Calculated properties

SbBr2 (space group C2/m) by r2SCAN+D4 => mean atomic volume 36 Å^3/atom
BiLiNa2 (space group R3m) by r2SCAN+rVV10 => formation energy per atom -0.5 eV/atom
TlMgTh (space group P-62m) by DFT-r2SCAN => mean atomic volume 27 Å^3/atom
Mg3H4F2 (space group C2/m) by DFT-HSE06 => calculated E_g^dir 6.19 eV, ρ_calc 1.40 g/cm³, energy above the lowest-energy combination of other phases 49 meV atom⁻¹
PdSr2 (space group I4/mcm) by a learned potential, on a structure that the potential relaxed and DFT didn't => MLIP-relaxed volume (no DFT relaxation) 32.78 Å^3/atom, formation energy from a machine-learning potential on its own relaxed structure without DFT relaxation -0.389 eV/atom, MLIP energy above competing phases (MLIP-relaxed structure, no DFT relaxation) 62 meV atom⁻¹
W3O6(BO3)2 (space group P31m) by at 0 K, r2SCAN => largest clamped electro-optic coefficient 18.88 pm/V, largest product of refractive index cubed and clamped Pockels coefficient 126.4 pm/V, clamped n³r/ε in the optimal direction (ε parallel to the applied field) 16.20 pm/V
Sr2CrSbO6 (space group C2/m) by r2SCAN+U => largest local moment 2.43 Bohr magnetons, magnetic polarization J 0.00 T, energy by which FM order is favored over the best competing order -1 meV per magnetic atom; vs observed: Sr2CrSbO6 (P-1): ordered moment = 2.368 μB (for Cr, 2 K, neutron powder diffraction)
ZnLa2Sb4 (space group P-4m2) by r2SCAN+rVV10 => spin polarization P of the electric current (P < 0 for minority spin) 0.0 %, root-mean-square Fermi speed ⟨v_F²⟩^(1/2) 7.69 10⁵ m/s, min. plasma freq. over all directions 1.77 eV, bulk resistivity times mean free path, ρ_0λ 23.0 10⁻¹⁶ Ω m², (ρλ)_min (best transport axis) 17.4 10⁻¹⁶ Ω m², worst-axis ρλ product 65.8 10⁻¹⁶ Ω m²
Al2Sc (space group I4_1/amd) by DFT (LDA) => formation energy per atom -0.5 eV/atom; vs observed: Al2Sc (Fd-3m): formation enthalpy = -0.4892 eV/atom (reaction calorimetry)
NiScP (space group F-43m) by r2SCAN+rVV10 => mean atomic volume 15 Å^3/atom
Au3K3As2 (space group R-3m) by DFT-r2SCAN => optical dielectric constant 8.75
Zn4TeCl6 (space group F-43m) by DFT-r2SCAN => calculated bandgap 3.9 eV
NiLiAs (space group Pnma) by DFT-r2SCAN => ρ_calc 5.62 g/cm³, energy above the lowest-energy combination of other phases -21 meV atom⁻¹, atomization energy per atom 3.62 eV/atom, D(E_F) 0.47 per eV per atom
rock salt HgTe by r2SCAN+rVV10, from the optical spectrum => free-carrier plasma energy 6.38 eV
In2ZnLi2 (space group I4_1/amd) by DFT-r2SCAN => formation energy per atom -0.3 eV/atom
delafossite CuRhO2 (space group R-3m) by DFT-r2SCAN => modulus of rigidity 49 GPa, Young's modulus E 134 GPa
ordered TaSe0.5S2.5 (space group P2_1/m) by vdW-DF3-opt2 => calculated bandgap 0.0 eV
CoMgN (space group P-6m2) by DFT-r2SCAN => formation energy per atom -0.3 eV/atom
ZrHfOCl2 (space group P3m1) by r2SCAN+rVV10 => ρ_calc 6.65 g/cm³, atomization energy per atom 5.64 eV/atom, D(E_F) 0.486 per eV per atom
SnAs2Te3I2 (space group R-3m) by r2SCAN+rVV10 => mean atomic volume 32 Å^3/atom
Ga2Ni3Ca (space group P6/mmm) by DFT-r2SCAN => formation energy per atom -0.5 eV/atom
Au2Nb2Ti (space group I4mm) by DFT-r2SCAN => phonon-limited electrical resistivity at 300 K in the lowest-resistivity direction 28.82 μΩ cm, ratio of the largest to the smallest principal resistivity 2.48, phonon-limited resistivity at 77 K from the Ziman formula (r2SCAN) 5.66 μΩ cm, phonon-limited temperature coefficient of resistivity α (r2SCAN, 300 K) 0.362 % per K, τ_Drude (300 K, r2SCAN) 11.0 fs, plasma energy ħω_p (r2SCAN) 3.51 eV
CdKSb (space group P4/nmm) by DFT-r2SCAN => ρ_calc 4.70 g/cm³, atomization energy per atom 2.02 eV/atom
CsSn2Cl5 (space group I4/mcm) by r2SCAN+rVV10 with independent particles and HSE06's gap, at 589 nm => birefringence at 589 nm (if below the direct band gap) 0.091, real part of the refractive index at 589 nm (provided the direct gap exceeds the photon energy) 2.09